Computed values

Calculations on Co₂MnPd (space group P4mm) with DFT-LDA yield a magnetic moment of 1.68 μB per atom.
With LDA (VWN), we obtain for Ti4NbN5 (space group C2/m) a density of states within about 0.2 eV of the Fermi level of 0.433 states/eV per atom.
With DFT (PBE), we obtain for Hf₆N₇Zr (space group C2/m) a volume of 11.7 Å³ per atom.
Calculations on AlIn₃Sb₄ (space group Pmm2) ((100) plane strained biaxially by -1.5%) with DFT (PBEsol) yield a longest distance from In to its first shell of neighbours of 2.793 Å and a strain normal to the (100) plane of 1.124 %.
Calculations on NaGe2N3 (space group Cmc21) (-2.25% uniaxial strain along [010]) with DFT (PBE) yield a calculated smallest direct gap of 2.518 eV.
Calculations on CaCl₆PbSn (space group P312) (+2.4% biaxial strain in (0001), no Poisson relaxation) with DFT (PBE) yield an electron effective mass of 0.67 electron masses.
With rVV10, we obtain for PdO8ICl (space group R3) (remark: without LO-TO splitting) a highest zone-center phonon of 1106 cm⁻¹.
Calculations on hexagonal O₃Y₂ (space group P3̄m1) with PET-OMat-S (machine-learned potential) yield a volume of 13.7 Å³ per atom. In the lab, O3Y2 (Ia-3) shows a volume of 14.91 Å³/atom (diffraction).